First-principles data

1. CoNi3Si8 in Pm-3m: MACE-MPA-0 (machine-learned potential) V/N 13.3 Å³ per atom
2. Mg5ZnO6 in #123, external pressure of 4.5 GPa: rigid-ion Morse (force field) V/N 9.2 Å³ per atom
3. B1 SrS: OFR2 V/N 26.7 Å³ per atom [lab value: volume = 27.14 Å³/atom (diffraction)]
4. Cs3KAu2P2 in #6: HSE V/N 34.2 Å³ per atom
5. ε-TaN in #189, external pressure of 6 GPa: r2SCAN+SOC V/N 11.1 Å³ per atom [lab value: TaN (P-62m) at ambient pressure: volume = 11.34 Å³/atom (diffraction)]
6. In4Ga2P3Bi3 in #25: PET-MAD-S 1.6 (machine-learned potential) V/N 29.5 Å³ per atom
7. SiBr2Cl in #12, external pressure of 2 GPa: BEEF-vdW V/N 30.5 Å³ per atom
8. InGa3TeSe2S in #8: HSE06+D3(BJ) V/N 25.6 Å³ per atom
9. RuAl2 in #139, [001] axis strained uniaxially by +1.5%: GGA-PBEsol V/N 13.8 Å³ per atom
10. BaSbAs in #38, external pressure of 1.5 GPa: DFT-LDA V/N 29.4 Å³ per atom
11. Mn8SeTe7 in #156: r²SCAN (remark: not the ground state) V/N 31.6 Å³ per atom
12. GaAlNAs in #17, ε_biax = -2% in the (010) plane: PET-OMat-S (machine-learned potential) V/N 16.2 Å³ per atom